{"formula": "Cu₄OF₅", "sg": "P2/c", "xc": "r2SCAN+U", "average volume per atom [Å^3/atom]": 12}
{"formula": "La₃Mg", "sg": "I4/mmm", "xc": "r2SCAN", "average volume per atom [Å^3/atom]": 34}
{"formula": "BaSrFe4O8", "sg": "Cmc21", "xc": "r2SCAN+U", "average volume per atom [Å^3/atom]": 15, "lab value": "BaSrFe4O8 (P-31m): volume = 14.83 Å³/atom (diffraction)"}
{"formula": "Na₂InPuBr₈", "sg": "P2/m", "xc": "r2SCAN+U", "average volume per atom [Å^3/atom]": 32}